Computed values

Within HSE06, monoclinic LiSm2IrO6 (P21/c) (remark: 4f levels left out) is found to have a calculated minimum direct energy gap of 1.52 eV.

Within r2SCAN+U, RbCuPdF5 (Pnma) is found to have a calculated minimum direct energy gap of 1.10 eV.

triclinic RbKFeBr4 (P-1) was studied in r2SCAN+U+rVV10, where its calculated minimum direct energy gap equals 2.93 eV.

orthorhombic Cs2PbGeO4 (Pmmn) was studied in HSE06, where its calculated minimum direct energy gap equals 4.41 eV, its calculated SOC-corrected band gap equals 3.79 eV and its calculated smallest direct gap including spin–orbit coupling (SOC) equals 4.11 eV.

Within HSE06, rhombohedral K2TlGa3F12 (R-3m) is found to have a calculated minimum direct energy gap of 6.01 eV, a calculated SOC-corrected band gap of 5.81 eV and a calculated smallest direct gap including spin–orbit coupling (SOC) of 5.93 eV.

Na3Y(PO4)2 (C2/m) was studied in HSE06, where its calculated minimum direct energy gap equals 6.71 eV and its calculated SOC-corrected band gap equals 6.70 eV.

RaSeS2 (P-421m) was studied in HSE06, where its calculated minimum direct energy gap equals 2.32 eV, its calculated SOC-corrected band gap equals 2.28 eV and its calculated smallest direct gap including spin–orbit coupling (SOC) equals 2.28 eV.

Within r2SCAN+U, LiCu2F5 (Cmcm) is found to have a calculated minimum direct energy gap of 2.92 eV.

triclinic KPu(SO4)2 (P-1) was studied in r2SCAN, where its calculated minimum direct energy gap equals 0.83 eV and its calculated SOC-corrected band gap equals 0.73 eV.

trigonal CsGeSb (P3m1) was studied in HSE06, where its calculated minimum direct energy gap equals 0.41 eV, its calculated SOC-corrected band gap equals 0.19 eV and its calculated smallest direct gap including spin–orbit coupling (SOC) equals 0.23 eV.

Within HSE06, RbUSe2F (P21/m) is found to have a calculated minimum direct energy gap of 2.56 eV.

As measured, As2Se2S (amorphous) has an optical gap of 1.62 eV (298 K, photon energy where absorption coefficient is about 8 cm-1, optical transmission). Within HSE06, monoclinic As2Se2S (C2/m) is found to have a calculated minimum direct energy gap of 1.28 eV and a calculated SOC-corrected band gap of 1.09 eV.

monoclinic InAtBr2 (C2/m) was studied in HSE06, where its calculated minimum direct energy gap equals 2.60 eV, its calculated SOC-corrected band gap equals 1.73 eV and its calculated smallest direct gap including spin–orbit coupling (SOC) equals 1.92 eV.

tetragonal CdIn2GeAs4 (I-42m) was studied in GW (G0W0 from HSE06), where its calculated minimum direct energy gap equals 0.55 eV, its QP weight at the VBM equals 0.75, its quasiparticle renormalization factor Z at the CBM equals 0.77, its calculated SOC-corrected band gap equals 0.48 eV and its calculated smallest direct gap including spin–orbit coupling (SOC) equals 0.48 eV.

Within HSE06, tetragonal Cu2CdO4 (I41/amd) is found to have a calculated minimum direct energy gap of 2.72 eV and a calculated SOC-corrected band gap of 2.41 eV.

Experimentally, HgIn2S4 (Fd-3m) has a smallest direct gap of 1.75 eV (optical reflection) and a band gap of 1.67 eV (10 K, optical transmission). spinel HgIn2S4 was studied in HSE06, where its calculated minimum direct energy gap equals 1.69 eV, its calculated SOC-corrected band gap equals 1.42 eV and its calculated smallest direct gap including spin–orbit coupling (SOC) equals 1.66 eV.